Computed values

According to DFT-PBE, monoclinic LiAsSe₂ in Cm, monoclinic has an effective mass of electrons of 0.07 m₀.
At the DFT-PBE level, Cu4MgSn in P-6m2 (at 10 GPa) shows an average volume per atom of 13.8 Å^3/atom.
According to HSE06@PBE, Cs3BiSbCl9 in P3m1 has a calculated minimum vertical band gap of 3.640 eV.
According to RPBE, Hf2ZrSe6 in P-3m1 (remark: doubtful) has an average DOS within approximately ±0.2 eV of the Fermi level of 0.275 states/eV per atom.
According to rigid-ion Morse (force field), monoclinic CoNi₃O₄ in P2/m, monoclinic ([100] axis strained uniaxially by -1.5%) has an energy difference ΔE with respect to the unstrained lattice of 1.865 meV/atom and an axial stress under uniaxial loading (tensile positive) of -4.295 GPa.
At the DFT-PBE level, an ultrathin sheet of silver monoiodide shows a CBM depth below vacuum of 3.58 eV.
At the DFT-PBE level, TiMoN2 in P-3m1 (remark: doubtful) shows an average DOS within approximately ±0.2 eV of the Fermi level of 0.283 states/eV per atom.
According to DFT (r2SCAN), trigonal In₃ScAl₂N₆ in P31m, trigonal ([11-20] axis strained uniaxially by -2.4%) has a frequency of the lowest Γ-point optical mode (negative values denote imaginary frequencies) of 133.4 1/cm, a mean clamped-ion dielectric constant of 5.809 and a n∞ (orientational average) of 2.410.
At the DFT (r2SCAN) level, rock-salt indium mononitride in Fm-3m, cubic (remark: doubtful; without LO-TO splitting) shows a maximum zone-center phonon frequency (no LO-TO splitting) of 288 1/cm. Experiment gives InN (F-43m) a highest zone-centre phonon of 457 cm⁻¹ (film, Raman scattering).
According to Buckingham (force field), titanium(IV) oxide-II in Pbcn, orthorhombic (biaxially strained by -3% in the (010) plane) has an energy difference ΔE with respect to the unstrained lattice of 21.48 meV/atom and an average in-plane normal stress (+ tensile, − compressive) of -11.62 GPa.
According to DFT-PBE, tetragonal InGa₆YN₈ in P-42m, tetragonal has an average volume per atom of 13.0 Å^3/atom.
According to PET-OMat-S (machine-learned potential), rhombohedral PtZn₃SiS₂ in R-3m, rhombohedral has an elastic modulus C44 of 12.95 GPa.